Computed values

CrZnF<sub>6</sub> (space group No. 148), +2.4% uniaxial strain along [0001], other dimensions held | HISS (remark: without LO-TO splitting) | highest Γ-point phonon frequency 690 cm^-1
TlAsF<sub>4</sub> (space group No. 5) | r²SCAN (remark: without LO-TO splitting) | highest Γ-point phonon frequency 622 cm^-1
CuAuRb<sub>2</sub>Se<sub>2</sub> (space group No. 12), -2% uniaxial strain along [001] | r²SCAN (remark: without LO-TO splitting) | highest Γ-point phonon frequency 312 cm^-1
InB3N2As2 (space group P3m1) | PET-MAD-S 1.6 (machine-learned potential) (remark: without LO-TO splitting) | highest Γ-point phonon frequency 952 cm^-1
SnPb<sub>2</sub>BaTe<sub>4</sub> (space group No. 10) | r²SCAN (remark: without LO-TO splitting) | highest Γ-point phonon frequency 116 cm^-1
Mg<sub>5</sub>S<sub>3</sub>Se<sub>2</sub> (space group No. 8), -1.2% biaxial strain in the (001) plane | r²SCAN (remark: without LO-TO splitting) | highest Γ-point phonon frequency 374 cm^-1
Bi<sub>2</sub>AuGa (space group No. 160), at 3 GPa | PBEsol (remark: without LO-TO splitting) | highest Γ-point phonon frequency 190 cm^-1
AuMgCsS<sub>2</sub> (space group No. 67) | r²SCAN (remark: without LO-TO splitting) | highest Γ-point phonon frequency 376 cm^-1
NiAs-type AlAs, +2.4% biaxial strain in the (0001) plane | optB88-vdW (remark: without LO-TO splitting) | highest Γ-point phonon frequency 385 cm^-1 [measured: unstrained AlAs (zinc blende, F-43m): highest zone-centre phonon 363 cm⁻¹ (Raman)]
CuAu-ordered AlGaN<sub>2</sub>, at 4 GPa | PBEsol (remark: without LO-TO splitting) | highest Γ-point phonon frequency 703 cm^-1
AlIn<sub>4</sub>PAs<sub>4</sub> (space group No. 160), -1% uniaxial strain along [11-20] | r²SCAN (remark: without LO-TO splitting) | highest Γ-point phonon frequency 363 cm^-1
Zn<sub>2</sub>Ag<sub>2</sub>Y (space group No. 139), +2.4% biaxial strain in the (110) plane, other dimensions held | PBEsol (remark: without LO-TO splitting) | highest Γ-point phonon frequency 214 cm^-1
Au<sub>2</sub>Nb (space group No. 191) | PET-OMAD-S (machine-learned potential) (remark: without LO-TO splitting) | highest Γ-point phonon frequency 177 cm^-1
Al<sub>2</sub>CuAgS<sub>4</sub> (space group No. 82) | PET-OMAD-S (machine-learned potential) (remark: without LO-TO splitting) | highest Γ-point phonon frequency 442 cm^-1
SnBi<sub>2</sub>O<sub>5</sub> (space group No. 36) | PBEsol (remark: without LO-TO splitting) | highest Γ-point phonon frequency 694 cm^-1
MoSe<sub>2</sub> (space group No. 166) | r2SCAN+rVV10 (remark: without LO-TO splitting) | highest Γ-point phonon frequency 302 cm^-1 [measured: MoSe2 (2H, P63/mmc): highest zone-centre phonon 353 cm⁻¹ (few layers, film, 2 layers, 300 K, confocal Raman)]